## Y2CoRuSi2 in P-4m2
r2SCAN results
volume per atom: 18.2 Å³ per atom

## In1 Pd1 Pt1 in C2/m
r2SCAN results
volume per atom: 16.6 Å³ per atom

## Na4Y3AsS8 in R-3m
r2SCAN results
volume per atom: 22.1 Å³ per atom

## ordered SnTe0.2Se0.8 in C2/m
r²SCAN+rVV10 results
volume per atom: 27.7 Å³ per atom

## La2 Mg1 Mn1 O6 in C2/m
r²SCAN+U results
volume per atom: 11.7 Å³ per atom

## Ga1 Nb2 in P42/mnm
r2SCAN results
volume per atom: 16.8 Å³ per atom

## K2 Mn1 Te6 Zr2 in C2/m
r²SCAN+rVV10 results
volume per atom: 33.8 Å³ per atom

## Ni2 Si3 Y2 in Cmcm
r2SCAN results
volume per atom: 16.4 Å³ per atom

## Dy1 F6 K1 Rb2 in P21/c
r2SCAN results
volume per atom: 19.7 Å³ per atom

## Ag1 Ba2 O6 Ru1 in Pmmn
r2SCAN results
volume per atom: 14.3 Å³ per atom

## B1 Cs1 Na2 S3 in Pmmn
r²SCAN+rVV10 results
volume per atom: 24.5 Å³ per atom

## CsRbThCl6 in P-31c
r²SCAN+rVV10 results
volume per atom: 39.0 Å³ per atom

## Cl8 Np1 Tl2 Y1 in P2/m
r²SCAN+rVV10 results
volume per atom: 32.0 Å³ per atom

## Br6 Pu1 Rb1 Sc1 in P-31c
r²SCAN+rVV10 results
volume per atom: 36.9 Å³ per atom

## mercury selenide in P63/m
r²SCAN+rVV10 results
volume per atom: 34.6 Å³ per atom
expt.: HgSe (F-43m): volume 28.07 Å³/atom (diffraction)

## SrNi2Rh in R-3m
r2SCAN results
volume per atom: 19.3 Å³ per atom

## Ce2 F12 Rb5 in C2/m
r²SCAN+U results
volume per atom: 20.2 Å³ per atom

## CaYAg6 in Pm-3
r2SCAN results
volume per atom: 20.2 Å³ per atom

## Cs3 F6 V1 in R-3m
r²SCAN+U results
volume per atom: 22.0 Å³ per atom

## As2 In1 K2 Li1 in Cmce
r²SCAN+rVV10 results
volume per atom: 26.3 Å³ per atom
expt.: volume 26.55 Å³/atom (diffraction)

## SrMg in Pm-3m
r2SCAN results
volume per atom: 37.0 Å³ per atom

## Ge1 Pt1 S1 in P213
r2SCAN results
volume per atom: 17.1 Å³ per atom

## Ca8 In1 Rh2 in C2
r2SCAN results
volume per atom: 31.9 Å³ per atom

## Ag1 Ru1 Y3 in C2/m
r2SCAN results
volume per atom: 24.6 Å³ per atom

## Br7 Cs3 Ti1 in P4/mbm
r²SCAN+rVV10 results
volume per atom: 36.7 Å³ per atom

## La3IrIn in P21/m
r2SCAN results
volume per atom: 31.2 Å³ per atom

## ordered Hf3In0.75Al0.25 in P4/mmm
r2SCAN results
volume per atom: 21.1 Å³ per atom

## RuNb3S6 in P6322
r2SCAN results
volume per atom: 17.3 Å³ per atom

## C6H16Cl6HfN2S2 in P21/c
r²SCAN+rVV10 results
volume per atom: 13.1 Å³ per atom
expt.: volume 14.17 Å³/atom (295 K, diffraction)

## ordered MgGa0.5Al1.5 in R-3m
r2SCAN results
volume per atom: 18.2 Å³ per atom

## NaC3O3N3H3Cl in P63/mmc
r2SCAN results
volume per atom: 11.6 Å³ per atom
expt.: volume 11.62 Å³/atom (298 K, diffraction)

## Co4 Sc1 Zn1 in F-43m
r2SCAN results
volume per atom: 12.9 Å³ per atom